DFT results

Q: What does PET-OMat-S (machine-learned potential) give for Ga3MoZr4 (space group I4/mcm, no. 140)?
A: The volume is 19.0 Å³/atom.

Task: estimate the HSE06+D3 result for AuAsS (space group Pca21) (+3% biaxial strain in the (001) plane, other dimensions held).
Answer: theoretical smallest direct gap 1.384 eV and mean in-plane stress, positive in tension 3.016 GPa

Q: What does PET-OMat-S (machine-learned potential) give for CrMoW2N4 (space group P-6, no. 174)?
A: The transverse speed of sound in a polycrystal is 3.954 km/s and the elastic Debye temperature is 614.2 K.

Q: What does BEEF-vdW give for K2LuLaF8 (space group P4/mmm, no. 123) (remark: doubtful: it includes the strain energy of another functional's geometry)?
A: The formation energy is -3.77 eV/atom.

Task: estimate the M06-SX result for Nb3TiSi2Sn2 (space group P-3m1, no. 164) (20% unlike-species pairs, P-3m1 ordering).
Answer: density of states within about 0.4 eV of the Fermi level 0.317 states/eV per atom

Q: What does MACE-MPA-0 (machine-learned potential) give for ordered Sc2S0.5Te2.5 (space group C2/m, no. 12)?
A: The volume is 28.4 Å³/atom.

Task: estimate the DFT (LDA) result for LaF3 (space group P6_3/mmc, no. 194) (uniaxially strained by +2% along [0001]).
Answer: median energy of the optical transitions 11.27 eV

Q: What does DFT-PBEsol give for SnNiYLi (space group F-43m, no. 216)?
A: The lowest optical phonon at the zone centre (negative if imaginary) is 145.8 cm⁻¹.

Task: estimate the BEEF-vdW result for Sn3YN4 (space group P6_3/mmc, no. 194).
Answer: volume 15.1 Å³/atom

Task: estimate the DFT-PBEsol result for Fe2Pt3Ni2 (space group Cm).
Answer: formation energy -0.10 eV/atom

Q: What does HISS give for NiPt2Fe (space group P4/mmm, no. 123) ((001) in-plane biaxial strain of -1.5%)?
A: The theoretical band gap is 0.00 eV.

Task: estimate the GFN1-xTB (tight binding) result for ZrS3 (space group Cmcm, no. 63) (4.5 GPa) (remark: doubtful: it relaxed to a cell whose proportions differ from the given one's by over 8%).
Answer: volume 17.9 Å³/atom

Task: estimate the TM result for SnAg3Ni12 (space group P4/mmm, no. 123).
Answer: net magnetic moment 0.29 μB/atom

Q: What does DFT-r2SCAN give for rock salt SnS?
A: The volume is 24.5 Å³/atom.
In the lab, it shows a volume of 24.39 Å³/atom (diffraction).

Task: estimate the DFT-PBEsol result for MgCN2 (space group P63/mmc).
Answer: theoretical band gap 3.53 eV

Q: What does DFT-HSE06 give for In2ZnTi (space group P4/mmm, no. 123) (remark: without LO-TO splitting)?
A: The highest zone-center phonon frequency is 239 cm-1.